Computed values

r²SCAN+SOC run on Nb1 Sb1 V2 (Ama2, No. 40) finished: magnetic anisotropy constant = 0.0002 MJ/m³, magnetic anisotropy energy = 0.0001 meV per magnetic atom
r²SCAN+SOC run on Au1 Cr1 Pd6 (P4/mmm, No. 123) finished: orbital moments (spins along c, Cr) = 0.007 μB, orbital moments (spins along a, Cr) = 0.018 μB
r2SCAN run on Cs1 O6 Pu2 (P-1, No. 2) finished: nearest neighbours (Pu–O) = 1.88 Å, nearest neighbours (Cs–O) = 3.37 Å
r²SCAN with HSE06 band edges run on indium gallium zinc oxide (R3m, No. 160), Cr replacing Zn (Cr_Zn) finished: transition level above valence band (+3/+2) = 0.71 eV, transition level below conduction band (+3/+2) = 2.29 eV, transition level above valence band (+2/+1) = 2.31 eV, transition level below conduction band (+2/+1) = 0.69 eV
r²SCAN+rVV10 run on C15 PrMg2(110) on silica(100) [I-42d] finished: interface dipole = -1.33 eV
r²SCAN+SOC run on C16H20Cl2FeMnN6O2 (P-1, No. 2) finished: orbital moments (spins along [−0.79 1 0.07], Mn) = 0.003 μB, orbital moments (spins along [−0.20 −0.28 1], Mn) = 0.004 μB
r2SCAN run on SrMnIrP2 (I-4m2) finished: field gradient Vzz (Mn) = 1.61 ×10²¹ V/m²
HSE06+SOC run on gallium nitride/In0.125Al0.6875Ga0.1875N heterojunction (substrate: GaN(0001)) (remark: this method failed a lab check: barrier for holes) finished: hole barrier from the first layer into the second = 0.385 eV
HSE06 run on Cu2 Ge1 Te4 Zn1 (I-4, No. 82), Gd replacing Cu (Gd_Cu), 2c site (0, 0.5, 0.25) (remark: further charges may be stable; 4f levels left out) finished: transition level above valence band (+2/0) = 0.15 eV, transition level below conduction band (+2/0) = 0.39 eV
HSE06+SOC run on ordered Ga0.2Al0.8Sb (Imm2, No. 44) finished: undoped Seebeck coefficient (600 K) = -220 μV/K
r²SCAN+SOC run on Co1 Ni1 Zr1 (Imma, No. 74) finished: orbital moments (spins along b, Zr) = -0.005 μB, orbital moments (spins along [1 0 −0.63], Zr) = -0.001 μB, orbital moments (spins along [1 0 −0.63], Co) = 0.069 μB, orbital moments (spins along [1 0 −0.63], Ni) = 0.005 μB
r²SCAN+rVV10 run on Au1 Ba6 N2 (C2/m, No. 12) finished: net magnetic moment = 0.0 μB per atom
r²SCAN+rVV10 run on Cl1 I1 Th1 (P21/m, No. 11) finished: net magnetic moment = 0.0 μB per atom
r²SCAN+rVV10 run on Cmcm Pd3S(001) on Pmc21 AlGaN2(100) [wurtzite (11-20)] (remark: this method failed a lab check: work of separation) finished: work of separation = 1.38 J/m²
r²SCAN+SOC run on Ir1 Ni5 (Cmmm, No. 65) finished: orbital moments (spins along b, Ir) = 0.142 μB, orbital moments (spins along a, Ir) = 0.151 μB
GW (G0W0 from HSE06) run on kesterite AgCuZnSnSe4 finished: computed least direct gap = 1.10 eV, computed band gap with spin-orbit coupling = 1.07 eV, computed least direct gap with spin-orbit coupling = 1.07 eV [experiment: AgCuZnSnSe4 (alloy, I-4): band gap = 1.12 eV (film)]
r²SCAN with HSE06 band edges run on CsNO2 (P3121), K on Cs's site finished: classical barrier to nonradiative capture (electron capture at charge +1) = 0.24 eV
r2SCAN run on Ge3Sb4O12 (I-43d), at 300 K finished: median speed (heat carriers) = 2.3 km/s
r²SCAN+SOC run on angelellite (Fe4O3(AsO4)2) (P-1) finished: magnetic anisotropy energy = 0.062 meV per magnetic atom
r2SCAN run on Au2 Cu1 Zn1 (P4/mmm, No. 123) finished: field gradient Vzz (Au) = -3.03 ×10²¹ V/m², field gradient's asymmetry (Au) = 0.00
HSE06+SOC run on tin(II) iodide (C2/m, No. 12) finished: undoped conductivity over relaxation time (best conducting, 900 K) = 3.1e-05 ×10¹⁸ per Ω m s, undoped conductivity over relaxation time (second, 900 K) = 1.5e-05 ×10¹⁸ per Ω m s, undoped conductivity over relaxation time (third, 900 K) = 1.5e-05 ×10¹⁸ per Ω m s
r2SCAN run on Cu1 Ir1 S4 (P21/c, No. 14) finished: quadrupole coupling size (Ir) = 109 MHz, highest NQR line (Ir) = 60.8 MHz
r²SCAN+rVV10 and r²SCAN run on Al2 Te5 (I4/m, No. 87) finished: electron polaron mass = 0.80 m_e
G0W0 from HSE06 run on CuP2 (P21/c), on the r2SCAN structure finished: computed least direct gap = 1.66 eV
r²SCAN+rVV10 shifted to the HSE06 gap run on Au1 Cl6 Cs2 Cu1 (I4/mmm, No. 139) finished: refractive index at 589 nm = 1.30
r²SCAN+rVV10 run on Hg2 Pb1 Se4 Tl2 (C2/m, No. 12) finished: field gradient Vzz (Hg) = 21.9 ×10²¹ V/m², field gradient's asymmetry (Hg) = 0.55
HSE06 run on Ge1 In2 Se1 (I-42d, No. 122), missing In atom (v_In) (remark: further charges may be stable) finished: transition level above valence band (+1/-1) = 0.48 eV, transition level below conduction band (+1/-1) = 0.01 eV
HSE06 run on melt-quenched amorphous SnO2, Cl interstitial defect (Cl_i) (remark: this method missed its lab check; a learned potential made the glass) finished: standard deviation over sites of the vertical level above valence band (charge 0 to +1) = 0.21 eV
r2SCAN run on Ir2 La1 Sb2 (P4/nmm, No. 129) finished: bulk over shear modulus = 4.10
r²SCAN+rVV10 run on Cl10 Cs4 O1 Os2 (Pbca, No. 61) finished: field gradient Vzz (Os) = 10.5 ×10²¹ V/m², field gradient's asymmetry (Os) = 0.29, quadrupole coupling size (Os) = 218 MHz, highest NQR line (Os) = 111 MHz, field gradient Vzz (O) = -0.23 ×10²¹ V/m², field gradient's asymmetry (O) = 0.95
r²SCAN+rVV10 with HSE06 band edges run on cubic zirconia(111)/cubic lead sulfide (100) (remark: this method missed its lab check) finished: conduction offset (film less substrate) = 1.75 eV
r²SCAN+SOC run on Co1 Mn1 Pt2 (P4/mmm, No. 123) finished: orbital moments (spins along [110], Mn) = 0.025 μB, orbital moments (spins along c, Mn) = 0.031 μB